According to revPBE, tetragonal Ni3P has a stiffness matrix element C33 of 258 GPa, a stiffness matrix element C44 of 58.8 GPa and a stiffness matrix element C66 of 70.5 GPa. According to LDA, HgTlCl3 (Pnma) has a lattice parameter along the a axis of 8.645 Å, a b of 4.104 Å and a c lattice constant of 13.893 Å. Experimentally, it has a = 9.16, b = 4.355, c = 14.04 Å (powder X-ray diffraction, on the paper's own axes). According to HSE06, B2 TlCl (on the r2SCAN+rVV10 structure) has a calculated direct band gap of 2.73 eV. Measurements on it find a smallest direct gap of 3.41 eV (CsCl structure, 4.2 K, X6+ to X6-). At the revTPSS level, LaOs2 (P63/mmc) shows a cell volume per atom of 18.8 Å³ per atom. As measured, LaOs2 (Fd-3m) has a volume of 19.29 Å³/atom (diffraction). At the HSE06 level, delta-Y2S3 (P2_1/m) shows a calculated direct band gap of 2.39 eV. Experiment gives Y2S3 (P21/m) a band gap of 2.58 eV (monoclinic). According to r2SCAN, ThSi2-type BaGe2 (I41/amd) has a calculated electronic band gap of 0.00 eV. Experiment gives BaGe2 (orthorhombic, Pnma) a band gap of 1.0 eV. At the rev-vdW-DF2 level, Ba4Ge3S9Cl2 (P6_3) shows a cell volume per atom of 27.8 Å³ per atom. When it is measured, the volume is 27.96 Å³/atom (293 K, diffraction). According to rVV10, wurtz-stannite CdLi2GeS4 has a lattice parameter along the a axis of 7.854 Å, a b of 6.825 Å and a c lattice constant of 6.445 Å. As measured, it has a = 7.737, b = 6.85, c = 6.369 Å (296 K, diffraction, on the paper's own axes). At the PBEsol level, beta-Na2S2 shows a formation energy from the elements of -0.84 eV/atom. As measured, Na2S2 (P63/mmc) has a formation enthalpy of -398 kJ/mol (powder, 298.15 K, experimental value quoted from the National Bureau of Standards tables). At the RPBE level, B2 PtSc (Pm-3m) shows a lattice parameter along the a axis of 3.331 Å. Experimentally, it has a = 3.268 Å. At the rVV10 level, NaCl-type TbN shows a bulk modulus B0 of 159 GPa. In the lab, it shows a bulk modulus of 176 GPa (high-pressure X-ray powder diffraction to 43 GPa). At the r²SCANh level, fluorite TbO2 (4f electrons in the valence) shows a lattice parameter along the a axis of 5.232 Å. Experimentally, TbO2 (Fm-3m) has a = 5.213 Å (fluorite, 298 K). According to optB88-vdW, zinc-blende CuCl has a calculated electronic band gap of 0.57 eV. When it is measured, the band gap is 3.4 eV (4 K). At the LDA level, V2Ni3O8 (Cmce) shows a stiffness matrix element C33 of 252 GPa, a stiffness matrix element C44 of 63.0 GPa and a stiffness matrix element C66 of 67.8 GPa. At the LDA level, In2EuAs2 (P6_3/mmc) shows a formation energy from the elements of -0.64 eV/atom. At the PBE level, L21 GaNbNi2 shows a formation energy from the elements of -0.34 eV/atom. According to PBEsol, Sn2Mn (I4/mcm) has a cell volume per atom of 18.8 Å³ per atom. As measured, it has a volume of 20.13 Å³/atom (diffraction). According to r²SCAN+D4, InZr2C MAX phase has a G_iso of 90.1 GPa, an orientation-averaged Young's modulus of 219 GPa, an isotropic Poisson ratio ν of 0.216, a stiffness matrix element C11 of 267 GPa, a stiffness matrix element C12 of 66.9 GPa and a stiffness matrix element C13 of 63.5 GPa. At the vdW-DF3-opt2 level, zinc-blende GaP (F-43m) shows a bulk modulus B0 of 79 GPa. As measured, GaP (F-43m) has a bulk modulus of 87.5 GPa (zinc blende, single crystal, single-crystal XRD in diamond anvil cell). According to PBEsol, C15 Fe2Zr (Fd-3m) has a lattice parameter along the a axis of 6.923 Å. In experiments on Fe2Zr (Fd-3m), a = 7.04 Å (MgCu2 type (C15)). At the vdW-DF3-opt2 level, Cr3B4 (Immm) shows a total magnetic moment per atom of 0.00 μ_B/atom. At the BLYP level, VKO3 (Pbcm) shows a cell volume per atom of 17.6 Å³ per atom. Experiment gives it a volume of 15.87 Å³/atom (diffraction). According to vdW-DF-cx, Pb5Ge3O11 (P3) has a cell volume per atom of 17.0 Å³ per atom. In experiments on Pb5Ge3O11 (P3), the volume is 16.95 Å³/atom (298 K, diffraction). According to AM05, rock-salt RbBr (Fm-3m) has a longitudinal sound speed of 2.46 km s⁻¹, a transverse sound speed cT of 1.39 km s⁻¹ and a Debye temperature (ΘD) of 129 K. Measurements on RbBr (Fm-3m) find a longitudinal speed of sound of 2.585 km/s (rock salt, single crystal, 295 K, Hill average of single-crystal constants, ultrasonic pulse), a transverse speed of sound of 1.382 km/s (NaCl structure, polycrystal, derived from elastic constants and density, VRH average) and a Debye temperature of 130 K (calorimetric, fit at T near theta/2). At the GLLB-SC level, Ruddlesden–Popper Ti2Sr3O7 (on the r2SCAN structure) shows a calculated electronic band gap of 4.02 eV. Measurements on Ti2Sr3O7 (I4/mmm) find a band gap of 3.2 eV (layered perovskite). At the vdW-DF2 level, Nb2SnC MAX phase (P63/mmc) shows a G_iso of 57.4 GPa, an orientation-averaged Young's modulus of 149 GPa, an isotropic Poisson ratio ν of 0.295, a stiffness matrix element C11 of 178 GPa, a stiffness matrix element C12 of 60.2 GPa and a stiffness matrix element C13 of 109 GPa. In experiments on it, the Young's modulus is 216 GPa (211 MAX phase). According to revPBE, hexagonal close-packed Y has a G_iso of 25.7 GPa, an orientation-averaged Young's modulus of 63.3 GPa, an isotropic Poisson ratio ν of 0.232, a stiffness matrix element C11 of 74.7 GPa, a stiffness matrix element C12 of 24.3 GPa and a stiffness matrix element C13 of 19.6 GPa. Experiment gives Y (P63/mmc) a shear modulus of 25.8 GPa (hcp), a Young's modulus of 65 GPa, a Poisson's ratio of 0.27 (α), a C11 of 77.9 GPa (hcp, single crystal, 300 K), a C12 of 28.5 GPa (single crystal, 300 K) and a C13 of 21 GPa (hcp, single crystal, 300 K). According to BLYP, Al2CuO4 spinel has a cell volume per atom of 9.9 Å³ per atom. When it is measured, the volume is 9.33 Å³/atom (diffraction). According to revTPSS, calcite-type NiCO3 has a Ni spin moment of 1.60 μB. In experiments on it, the ordered moment is 1.9 μB (for Ni, at 4.5 K, by neutron diffraction, on a powder). According to PBEsol, Rb4GeP4Se12 (Pca2_1) has a lattice parameter along the a axis of 14.419 Å, a b of 7.178 Å and a c lattice constant of 24.154 Å. Experimentally, it has a = 14.188, b = 7.357, c = 24.291 Å (293 K, diffraction, on the paper's own axes). At the r²SCAN+D4 level, 1:2 ordered perovskite Nb2MgBa3O9 shows a static dielectric constant of 37.3. As measured, it has a static permittivity of 32 (microwave measurement). At the vdW-DF-cx level, C-type Dy2O3 (remark: 4f levels left out) shows a calculated electronic band gap of 3.96 eV. In experiments on it, the band gap is 4.9 eV (optical edge).